Compound; Symmetry; System; Method; Remark; Result; experimental value
LaMoO3; Pnma; temperature: 300, mass of: La, mass: 88.9; Boltzmann equation in the hybrid HSE06, with La's mass set to 88.9; without scattering by spins; "average lattice thermal conductivity at room temperature from the Boltzmann transport equation (HSE06, mass of one element changed) 5.45 W m-1 K-1; largest eigenvalue of the κl tensor at room temperature (Peierls–Boltzmann equation, HSE06, mass of one species rescaled) 5.78 W m-1 K-1; phonon thermal conductivity κph in the lowest-κ direction at room temperature, from the Boltzmann equation with the HSE06 hybrid functional and a modified mass for one element 4.96 W m-1 K-1; κph along the most conductive direction divided by κph along the least conductive at room temperature (Peierls–Boltzmann equation, HSE06, one element's mass artificially changed) 1.16; average isotopically pure lattice thermal conductivity at room temperature (BTE, HSE06, atomic mass of one element changed) 5.50 W m-1 K-1; a-axis lattice thermal conductivity at room temperature (BTE, HSE06, atomic mass of one element modified) 5.60 W m-1 K-1"; -
rhombohedral Hf4CN3; R-3m; -; r2SCAN; -; "shear elastic modulus 180 GPa; elastic modulus (E) 443 GPa"; -
triclinic RbCdGeAs2; P-1; -; r2SCAN+rVV10; -; magnetization M 0.00 μB per atom; -
elemental barium-I; -; -; r2SCAN, with independent particles; -; "film k at 193 nm 0.71; Re(ñ) of the film at 193 nm 0.49"; -
spinel nickel orthogermanate; -; temperature: 300; Boltzmann equation in PET-OMat, on a structure that the potential relaxed and DFT didn't; -; "average fractional linewidth Γ/ω at room temperature from the phonon BTE with an ML potential 1.00 %; coherence fraction κC/κL at room temperature (MLIP, BTE) 2.00 %; four-phonon scattering rate normalized to the total rate for heat-carrying phonons at room temperature (BTE with MLP force constants) 3.0 %; phonon mean free path at 50% cumulative lattice thermal conductivity at room temperature (BTE, machine-learning potential) 122.1 nm"; -
monoclinic ordered In0.5Ga1.5O3(40-1); Cm; -; r2SCAN; -; E_surf 1.00 J/m²; -
triclinic Mg9V10O24; P-1; -; r2SCAN+U with the gap of HSE06, with independent particles; -; "film k at 365 nm 0.40; Re(ñ) of the film at 365 nm 2.11"; -
monoclinic ZrTeSe; P21/m; -; HSE06; -; calculated E_gap 0.27 eV; -
tetragonal Hg2SnGeP4; I-4; -; r2SCAN; -; heat of formation -0.01 eV per atom; -
In2PbSe; I-42d; -; G₀W₀@HSE06 with spin-orbit coupling; -; "E_inv (G0W0, negative for inverted bands) -1.17 eV; G₀W₀ margin of the topological class 0.14 eV"; -
orthorhombic AgZn2GaS4; Pmn21; temperature: 300; r2SCAN; -; lattice thermal conductivity along [001] at room temperature obtained by solving the BTE with r2SCAN force constants 4.47 W m-1 K-1; -
defect chalcopyrite cadmium gallium telluride; -; -; r2SCANh, of the electrons alone, at long wavelengths; -; "birefringence Δn 0.027; n 2.824"; refractive index = 3 (spectroscopic ellipsometry)
orthorhombic AgMgGaSe3; C222; -; r2SCAN+rVV10; -; heat of formation -0.80 eV per atom; -
Ag2InGaS4; I-4; -; r2SCANh; -; magnetization M 0.00 μB per atom; -
monoclinic Li2NiO3; C2/m; -; Boltzmann equation in r2SCAN+U; -; "proportion of κ_lat due to intermode phonon tunnelling at room temperature (Boltzmann transport, r²SCAN+U) 4.55 %; r2SCAN+U Boltzmann-transport phonon thermal conductivity anisotropy factor (highest/lowest direction) at room temperature 1.95; κ_lat along the lowest-conductivity axis (T = 300 K, BTE, r²SCAN+U) 7.98 W m-1 K-1; mean relative phonon linewidth at room temperature (BTE, r2SCAN+U) 2.00 %; directionally averaged κL at room temperature (BTE, r2SCAN+U) 12.50 W m-1 K-1"; -
MnFe2Co3; P4/mmm; -; r2SCAN; -; heat of formation -0.23 eV per atom; -